Simulation summary

## Sc2SeTe2, sheet, +2% uniaxial strain in its plane, at right angles to a shortest lattice vector
GGA-PBE results
VBM depth below vacuum: 5.35 eV

## SnReS4 (P-6m2)
DFT-LDA results
E_form: -0.30 eV atom⁻¹

## Bi3As5 (R3m), at p = 2 GPa
PET-MAD-S 1.6 (machine-learned potential) results
remark: doubtful: it relaxed to a cell whose proportions differ from the given one's by over 8%
V/N: 26.6 A^3/atom

## NiO (R-3m), -2.4% biaxial strain in the (11-20) plane
GGA-PBEsol results
V/N: 8.6 A^3/atom
measured: unstrained NiO (Fm-3m): volume = 9.08 Å³/atom (diffraction)